Simulation summary

optB88-vdW predicts that InGaN2 (Pmc21, orthorhombic) (-1.5% [001] uniaxial strain, lateral dimensions fixed) has a calculated band gap E_g of 0.50 eV. In the lab, In0.5Ga0.5N (alloy, wurtzite, P63mc) shows a band gap of 1.75 eV (film, 295 K, optical absorption).
PBEsol predicts that IrCu2Al3 (Cmmm, orthorhombic) ((001) in-plane biaxial strain of +3.6%) has a density of electronic states g(E) within roughly 0.2 eV on either side of the Fermi level of 0.288 states/eV per atom, an energy relative to the unstrained structure of 17.76 meV per atom and a mean in-plane stress (negative in compression) of 6.354 GPa.